* BaSrTi$_{2}$O$_{6}$ (Pmm2, No. 25): B3LYP calculated bandgap energy 3.86 eV; vs experiment: Ba0.5Sr0.5TiO3 (alloy, Pm-3m): optical gap = 3.2 eV (film, spin-coated at 8000 rpm on Si, annealed at 850 C, Tauc plot from reflectance)
* HfCoNiSi$_{2}$ (I$\bar{4}$m2, No. 119): DFT-PBEsol cell parameter a 3.688 Å, c 9.630 Å
* Ag$_{2}$CaNI (P4/mmm, No. 123): DFT-HSE06 (remark: doubtful: the step to a band edge, which was taken from another method's bands, may not hold here) calculated bandgap energy 1.08 eV
* graphite (C) (P6$_{3}$/mmc, No. 194), 2D form, 3 layers thick: DFT-HSE06 E$_{vac}$ − E$_{F}$ 4.35 eV; vs experiment: C (graphene monolayer, P63/mmc): work function = 4.65 eV (monolayer, ultraviolet photoemission spectroscopy)
* tungstenite (WS$_{2}$) (P6$_{3}$/mmc, No. 194), niobium substituting for tungsten (Nb$_\text{W}$), 1 in every 8 substituted: r2SCAN+D3(BJ) ΔE$_{sub}$ -0.87 eV
* ordered W$_{0.5}$Mo$_{0.5}$S$_{2}$ (P$\bar{6}$m2, No. 187), niobium substituting for molybdenum (Nb$_\text{Mo}$), doped at 1 in 4, biaxially strained by +2% in the (0001) plane: GFN1-xTB (tight binding) calculated largest energy gap near the Fermi level 1.164 eV, calculated energy gap between occupied and unoccupied states 0.000 eV; vs experiment: undoped W0.5Mo0.5S2 (alloy, P63/mmc): band gap = 1.4 eV (photoluminescence at ambient conditions)
* LiCd (Fd-3m), (001) surface, 11.3 Å film: PET-OMAD-S (machine-learned potential) γ$_{surf}$ 0.80 J/m²
* ordered Si$_{0.5}$Sn$_{0.5}$ (Cm, No. 8): DFT-PBEsol average bond length from Sn to its 4 closest atoms 2.666 Å
* HfTaSi (Ima2), (010) surface, 9.5 Å film: DFT-r2SCAN mean density of states in a window of roughly ±0.2 eV centred on E$_{F}$ 0.793 states/eV per atom
* ordered Hf$_{0.8}$Ti$_{0.2}$Se$_{2}$ (C2/m, No. 12), bismuth substituting for hafnium (Bi$_\text{Hf}$) (site 2 of 2), Bi doping level: 12.5%: PBE+D3(BJ) cell parameter a 32.25 Å, unit-cell edge length b 3.718 Å, c 5.965 Å, mean distance between the dopant and its 6 nearest neighbours 2.854 Å, relative change in volume per atom 1.629 %
* SnSi5C6 (Cm): vdW-DF-C09 calculated largest energy gap near the Fermi level 0.838 eV, calculated energy gap between occupied and unoccupied states 0.838 eV
* KFe$_{2}$As$_{2}$ (I4/mmm, No. 139): DFT-PBEsol volume per atom 18.8 Å3/atom
* ordered Sc$_{0.5}$In$_{0.5}$N (P3m1, No. 156), (11$\bar{2}$0) slab, d$_{slab}$ = 8.9 Å: r2SCAN+D3(BJ)-ATM E$_{vac}$ − E$_{CBM}$ 3.17 eV
* GeSb$_{2}$Se$_{2}$Te$_{2}$ (R3m, No. 160), 2D form, 1-layer: rVV10 mean nearest-neighbour (NN) spacing 2.908 Å, thickness between the outermost atoms 11.02 Å, cell parameter a 4.176 Å
* ordered AuGa$_{1.75}$Al$_{0.25}$ (Amm2, No. 38), neutral gold vacancy defect (Vac$_\text{Au}$) (next to 2 Al and 6 Ga), 24-atom supercell: DFT-PBEsol mean density of states in a window of roughly ±0.4 eV centred on E$_{F}$ 0.337 states/eV per atom
* VGe2Sb (R3m), (11-20) surface, 5.5 Å film: DFT-PBEsol γ$_{surf}$ 0.71 J/m²
* TiN, (110) slab, d$_{slab}$ = 9.0 Å: DFT-PBE mean density of states in a window of roughly ±0.2 eV centred on E$_{F}$ 0.406 states/eV per atom
* Ruddlesden-Popper Ba2SnO4 (I4/mmm), (001) surface, 6.6 Å film: HSE06@PBE ionisation energy 4.89 eV
* In5GaTe2Se4 (Cm): PET-OMat-S+D3(BJ) (machine-learned potential) G$_{Hill}$ 14.80 GPa, Hill Young's modulus E$_{H}$ 37.36 GPa, ν$_{VRH}$ 0.263
* SrSnMoO$_{6}$ (P312, No. 149), neutral strontium interstitial (Sr$_\text{i}$), 27-atom supercell: DFT-PBEsol calculated largest energy gap near the Fermi level 1.105 eV, calculated energy gap between occupied and unoccupied states 1.003 eV
* orthorhombic MgGeN$_{2}$ (Pna2$_{1}$, No. 33), (100) slab, d$_{slab}$ = 8.3 Å: PET-OMat-S (machine-learned potential) γ$_{surf}$ 1.58 J/m²
* BaMgSe$_{2}$ (R$\bar{3}$m, No. 166), bismuth substituting for selenium (Bi$_\text{Se}$), 1 in every 14 substituted: DFT-PBE net spin magnetisation per cell 0.998 μ_B, largest on-site spin moment 0.276 μ_B
* Lu$_{4}$MgHgS$_{8}$ (F$\bar{4}$3m, No. 216): DFT-PBEsol ρ 6.024 g/cc, mean nearest-neighbour (NN) spacing 2.546 Å, cell parameter a 10.92 Å, average bond length from Hg to its 4 closest atoms 2.533 Å, average bond length from Mg to its 4 closest atoms 2.480 Å
* Mg$_{2}$CdZn$_{2}$O$_{5}$ (R3m, No. 160), neutral zinc interstitial (Zn$_\text{i}$), 30-atom cell, chemical potentials of the pure elements: SevenNet-0 (machine-learned potential) (remark: doubtful) formation enthalpy 1.31 eV